Calculated properties

Crystal & Symmetry & System & Theory & Result & measured \\
\hline
lithium zinc orthophosphate & I-4 & +0.5% uniaxial strain along [100] & HSE06 & computed E_gap 6.23 eV & - \\
Cd4BeS2Se3 & Imm2 & - & PBEsol & conduction-band effective mass 0.11 m0 & - \\
Sc2Cu2GeSn & P3m1 & - & PBEsol & electronic DOS in a window of about ±0.2 eV centered on the Fermi energy 0.200 states/eV per atom; polycrystalline shear modulus in the Voigt-Reuss-Hill approximation 66.76 GPa; polycrystalline Young's modulus (Hill) 164.9 GPa; elastic tensor component C11 202.6 GPa; elastic tensor component C12 83.13 GPa; elastic tensor component C13 53.30 GPa & - \\
InZnIrBa & R3m & - & r2SCAN & e-ph resistivity at 300 K (I ∥ ab) 42.66 μΩ cm; phonon-limited resistivity along the c axis at 300 K 128.7 μΩ cm; electron-phonon coupling constant λ 0.582; electron mean free path at 300 K 4.239 nm & - \\
PtRh2Cu & I-4m2 & - & HSEsol & electronic DOS in a window of about ±0.2 eV centered on the Fermi energy 0.526 states/eV per atom; mean Fermi velocity ⟨vF⟩ 4.730 10⁵ m/s & - \\
SnCuNb4 & I422 & - & SevenNet-0 (machine-learned potential) & formation enthalpy 0.01 eV per atom & - \\
WTiS2Te2 & P3m1 & - & LDA & electronic DOS in a window of about ±0.2 eV centered on the Fermi energy 0.401 states/eV per atom & - \\
V2GaInO8 & C2/m & - & SCAN+rVV10 & average volume per atom 12.3 Å³ per atom & - \\
Si3Ge2Sn & P3m1 & - & PET-OMat-S (machine-learned potential) & formation enthalpy 0.09 eV per atom & - \\
Ir3ScC & Pm-3m & - & GAM & average volume per atom 13.7 Å³ per atom & - \\
cubic caesium cadmium chloride & Pm-3m & +4.5% biaxial strain in the (001) plane & SevenNet-0+D3(BJ) (machine-learned potential) & average volume per atom 31.1 Å³ per atom & unstrained CsCdCl3 (Pm-3m): volume = 28.12 Å³/atom (diffraction) \\
SnTi3C & Pm-3m & - & PET-OMAD-S (machine-learned potential) & formation enthalpy -0.71 eV per atom & - \\
ScYCTe & P-3m1 & on the lattice of YScCSe & HSE06 & electronic DOS in a window of about ±0.2 eV centered on the Fermi energy 0.097 states/eV per atom & - \\
Ta2Mo2CN3 & Pm & - & PBEsol & room-temperature resistivity 23.7 μΩ cm & - \\
Ga3PdSr2 & Pmm2 & - & PET-OMAD-S (machine-learned potential) & bulk elastic modulus 46 GPa & - \\
PtLa2Ba & R3m & on the lattice of BaLa2Co & PBEsol & computed E_gap 0.00 eV & - \\
beryllium telluride & P4_2/mnm & - & PBEsol & ⟨ε∞⟩ 7.141; n_avg (long-wavelength limit, mean over directions) 2.672; birefringence Δn (ne − no) -0.053 & BeTe (F-43m): refractive index = 2.65 (at 589 nm); BeTe (zinc blende, F-43m): electronic permittivity = 7 (298 K, infrared reflection) \\
MgCa2N6C6O6 & R-3 & - & PBEsol & ⟨ε∞⟩ 3.550; n_avg (long-wavelength limit, mean over directions) 1.884; birefringence Δn (ne − no) -0.337 & - \\
SnW2P & P4mm & - & r2SCAN & formation enthalpy 0.10 eV per atom & - \\
4H-elemental silver & P6_3/mmc & - & r2SCAN-L & average volume per atom 17.8 Å³ per atom & volume = 18.04 Å³/atom (diffraction) \\
K2ScF5 & P4/mmm & - & SG4 & lowest optical-branch frequency at the BZ center (negative for an imaginary mode) -60.40 cm⁻¹; ⟨ε∞⟩ 1.928; n_avg (long-wavelength limit, mean over directions) 1.389; birefringence Δn (ne − no) 0.018 & - \\
PtV2C & R3m & - & PET-OMat-S (machine-learned potential) & average volume per atom 11.9 Å³ per atom & - \\
GaAlCaPo4 & I222 & - & HSE06 & computed E_gap 0.65 eV & - \\
FePS & P2_1/c & - & r2SCAN & average volume per atom 13.0 Å³ per atom & - \\
Ti2VPd & P42/mmc & - & PET-MAD-S 1.6 (machine-learned potential) & polycrystalline shear modulus in the Voigt-Reuss-Hill approximation 67.03 GPa; polycrystalline Young's modulus (Hill) 174.3 GPa; elastic tensor component C11 240.9 GPa; elastic tensor component C12 83.74 GPa; elastic tensor component C13 101.8 GPa; elastic tensor component C33 255.3 GPa & - \\
CrC4 & P4/mnc & - & SCAN+rVV10 & formation enthalpy 0.87 eV per atom & - \\
Fe3Ge & Pm-3m & +1.6% biaxial strain in the (001) plane & PBEsol & average volume per atom 11.6 Å³ per atom & unstrained Fe3Ge (P63/mmc): volume = 12.21 Å³/atom (diffraction) \\
Ta5WC6 & C222 & - & MGGAC & electronic DOS in a window of about ±0.4 eV centered on the Fermi energy 0.369 states/eV per atom & - \\
Al4BAs3Sb2 & R3m & at 2 GPa & PBEsol & computed E_gap 0.00 eV & - \\
WBaF6 & P312 & - & r2SCAN+SOC & formation enthalpy -3.08 eV per atom & - \\
BAl2N3 & Cmc2_1 & - & PBEsol & polycrystalline shear wave velocity 6.772 km s⁻¹; Debye characteristic temperature from elastic data 1086 K & - \\
AlMg2Si & Amm2 & on the lattice of Mg2GaSi & HSE06 & electronic DOS in a window of about ±0.2 eV centered on the Fermi energy 0.187 states/eV per atom; mean Fermi velocity ⟨vF⟩ 9.673 10⁵ m/s & - \\